- ordered Na₀.₂₅Li₀.₇₅H [Pm3̄m]: DFT (LDA) theoretical energy gap 3.14 eV
- In4AlP2As3 [I-4m2]: PBEsol0 theoretical energy gap 1.78 eV
- Mo2Co [I4/mcm], (101) surface, 7.4 Å film: DFT (PBEsol) theoretical energy gap 0.00 eV
- CuFe [R-3m], (11-20) surface, 6.2 Å film: DFT (PBEsol) theoretical energy gap 0.00 eV
- SnPtS₂Se₂ [P2/m], 2D sheet, number of layers: 1: DFT (LDA) theoretical energy gap 1.08 eV
- WMoS2Te2 [Pm], sheet, 1 layer: PBE+D3(BJ) theoretical energy gap 0.15 eV
- ordered WTe₁.₅S₀.₅ [Cm], 2D sheet, number of layers: 1: HSE06@PBE theoretical energy gap 1.50 eV
- Mg2SnSiN4 [I-4], (100) surface, 9.4 Å film: hybrid DFT (HSE06) theoretical energy gap 0.57 eV
- L21 MnRh₂Sn (110) surface, t_film = 4.4 Å: DFT (r2SCAN) theoretical energy gap 0.00 eV
- Cs2AgAuO2 [Fmmm]: DFT (PBE) theoretical energy gap 1.39 eV
- ordered Sc₀.₅Al₀.₅N [C2/m]: HSE03 theoretical energy gap 1.68 eV
- cubic LaH₂ (110) surface, t_film = 4.0 Å: DFT (LDA) theoretical energy gap 0.00 eV; vs experiment: bulk LaH2 (Fm-3m): band gap = 0 eV (a metal, no gap)
- ordered Bi₂S₁.₅Se₁.₅ [C2/m], 2D sheet, 2L: PBE+D3 theoretical energy gap 0.60 eV
- GeBi₂Te₄ [R3m], 2D sheet, number of layers: 1: PBEsol0 theoretical energy gap 1.07 eV; vs experiment: bulk GeBi2Te4 (alloy, R-3m): band gap = 0.18 eV (10 K, photon-energy-dependent ARPES)
- BaSi₂ (112̄0) surface [P6/mmm], t_film = 8.1 Å: DFT (PBE) theoretical energy gap 0.00 eV; vs experiment: bulk BaSi2 (phase not stated): band gap = 1.3 eV (approximate value)
- AgAuIn2O4 [P-6m2], (11-20) surface, 6.6 Å film: PBE+D3 theoretical energy gap 0.00 eV
- ordered Ge₀.₂₅Si₀.₇₅ [Pmn2₁]: HSE06@PBE theoretical energy gap 0.94 eV
- Ta4Nb2CN2 [C2]: DFT (PBE) theoretical energy gap 0.00 eV
- 3R-MoS₂ [R3m], 2D sheet, 4L: hybrid DFT (HSE06) theoretical energy gap 1.46 eV
- ordered Ga₀.₇₅Al₀.₂₅N (112̄0) surface [P3m1], t_film = 4.7 Å: PBE0@PBE theoretical energy gap 3.43 eV; vs experiment: Ga0.75Al0.25N (alloy, amorphous): optical gap = 4.1 eV (film, from transmission cutoff near 300 nm, UV-visible transmission)
- Bi₂Te₃ [R3̄m], 2D sheet, number of layers: 1: DFT (LDA) theoretical energy gap 0.94 eV; vs experiment: Bi2Te3 (rhombohedral tetradymite, R-3m): band gap = 0.14 eV (film, 10 layers, 300 K, ARPES)
- 2H-SnS₂ [P3̄m1], 2D sheet, 4L: DFT (r2SCAN) theoretical energy gap 1.72 eV; vs experiment: SnS2 (P-3m1): band gap = 2.27 eV (monolayer)
- NaAg2SbS4 [I-42m]: HSE06@PBE theoretical energy gap 1.65 eV
- Ba₃ZrSn₂O₉ [P3̄m1]: DFT (LDA) theoretical energy gap 2.75 eV